Within PBE+D3(BJ), rhombohedral Al₂TeSe (#160) (remark: without LO-TO splitting) is found to have a maximum zone-center phonon frequency (no LO-TO splitting) of 446 1/cm. 4H-copper (uniaxial strain ε = +1% along [112̄0]) was studied in LDA (remark: without LO-TO splitting), where its maximum zone-center phonon frequency (no LO-TO splitting) equals 275 1/cm. Within PBE, AlGaP2 (P3m1) (remark: without LO-TO splitting) is found to have a maximum zone-center phonon frequency (no LO-TO splitting) of 435 1/cm. A two-dimensional (2D) nanosheet of indium monosulfide (-0.75% equibiaxial in-plane strain) was studied in PBEsol (remark: without LO-TO splitting), where its maximum zone-center phonon frequency (no LO-TO splitting) equals 296 1/cm. orthorhombic intermetallic NiCuSnBi (#25) was studied in PET-OMat-S (machine-learned potential) (remark: without LO-TO splitting), where its maximum zone-center phonon frequency (no LO-TO splitting) equals 241 1/cm. Within SevenNet-l3i5 (machine-learned potential), hexagonal Pd₆TlBBi (#174) (remark: without LO-TO splitting) is found to have a maximum zone-center phonon frequency (no LO-TO splitting) of 399 1/cm. Within MACE-MPA-0 (machine-learned potential), trigonal magnesium cadmium zinc oxide (Mg₂CdZnO₄) (#156) (sheared by +4.5% between the [11̄00] and [0001] axes) (remark: without LO-TO splitting) is found to have a maximum zone-center phonon frequency (no LO-TO splitting) of 567 1/cm. Within SevenNet-l3i5 (machine-learned potential), ZrGeSiS6 (P2) (remark: without LO-TO splitting) is found to have a maximum zone-center phonon frequency (no LO-TO splitting) of 498 1/cm. In the lab, unstrained SnO2 (rutile, P42/mnm) shows a highest zone-centre phonon of 782 cm⁻¹ (single crystal, B2g). Within PBE, rutile stannic oxide (+1.5% isotropic strain within the (001) plane) (remark: without LO-TO splitting) is found to have a maximum zone-center phonon frequency (no LO-TO splitting) of 680 1/cm. When CsI (Pm-3m) is measured, the highest zone-centre phonon is 63.71 cm⁻¹ (measured phonon dispersion). rock-salt cesium iodide was studied in PBE+D3(BJ) (remark: without LO-TO splitting), where its maximum zone-center phonon frequency (no LO-TO splitting) equals 62 1/cm. rhombohedral SrLi₄CTe (#160) (at p = 9 GPa) was studied in PBE (remark: without LO-TO splitting), where its maximum zone-center phonon frequency (no LO-TO splitting) equals 562 1/cm. orthorhombic HZO (#65) (uniaxial strain ε = +1% along [100]) was studied in PBEsol (remark: without LO-TO splitting), where its maximum zone-center phonon frequency (no LO-TO splitting) equals 775 1/cm.